| Formula | Symmetry | Theory | Remark | Enthalpy of formation [eV/atom] | lab value |
|---|---|---|---|---|---|
| Cd3Al2O6 | R3m | GGA-PBE | doubtful: it includes the strain energy of another functional's geometry | -1.71 | - |
| W3ReS2Se6 | P3m1 | PBE+D3(BJ) | - | -0.54 | - |
| EuCrAl3 | P63/mmc | PBE+U | - | -0.06 | - |
| HgC2Se2 | Pc | PBEsol+D3(BJ) | doubtful: it includes the strain energy of another functional's geometry | 0.70 | - |
| Y3GaN4 | R-3m | DFT-LDA | - | -1.60 | - |
| SbGaSe2Te | R3m | DFT-LDA | doubtful: it includes the strain energy of another functional's geometry | -0.24 | - |
| LaGa3 | Pm-3m | GGA-PBEsol | - | -0.52 | - |
| CoNi3Si8 | P4/mmm | MACE-MPA-0 (machine-learned potential) | - | -0.40 | - |
| γ-GaSe | R3m | r²SCAN | doubtful: it includes the strain energy of another functional's geometry | -0.69 | GaSe (P-6m2): formation enthalpy -159 kJ/mol (298 K) |
| B3Al3As3Bi2Sb | Cm | GGA-PBE | - | 0.13 | - |
| V6AlSiC4 | P-6m2 | PET-OMat-S (machine-learned potential) | - | -0.55 | - |
| NbZr3O8 | Pmm2 | SCAN | doubtful: it includes the strain energy of another functional's geometry | -3.46 | - |
| Ta2NbN3 | P-6m2 | DFT-LDA | doubtful: it includes the strain energy of another functional's geometry | -1.56 | - |
| Pb2NbSnO6 | P4/mmm | RPBE | - | -1.54 | - |
| HfZr2TiN4 | Cm | GGA-PBE | - | -1.66 | - |
| Mg2ZnP2 | I4/mmm | PET-OMat-S (machine-learned potential) | - | -0.35 | - |